Calculated properties

[r²SCAN] tetragonal Fe2CrCSn (P4/mmm, No. 123), uniaxial [001] strain of +3%, laterally clamped: magnetic moment = 1.40 μB/atom
[HSE] rhombohedral NiMo3Se8 (R-3, No. 148) (remark: doubtful): magnetic moment = 0.33 μB/atom
[GGA-PBEsol] MgMn2O3 (C2/m): magnetic moment = 0.00 μB/atom
[r2SCAN+SOC] τ-MnAl (P4/mmm), +0.5% uniaxial strain along [100]: magnetic moment = 1.35 μB/atom
[r2SCAN+rVV10] cubic CoPt3 (Pm-3m, No. 221), biaxially strained by +3% in the (001) plane, cell otherwise fixed (remark: doubtful: the run may have ended in a false, metastable or unconverged electronic or spin state): magnetic moment = 0.85 μB/atom [experiment: unstrained Co0.25Pt0.75 (Pm-3m): saturation moment per atom = 0.61 μB]
[GGA-PBEsol] L12 CrNi3: magnetic moment = 0.53 μB/atom
[r²SCAN] hexagonal ZrNbVN3 (P6322, No. 182): magnetic moment = 0.12 μB/atom
[r²SCAN] Co5Al4Ge (P4/mmm), +1% uniaxial strain along [001]: magnetic moment = 0.16 μB/atom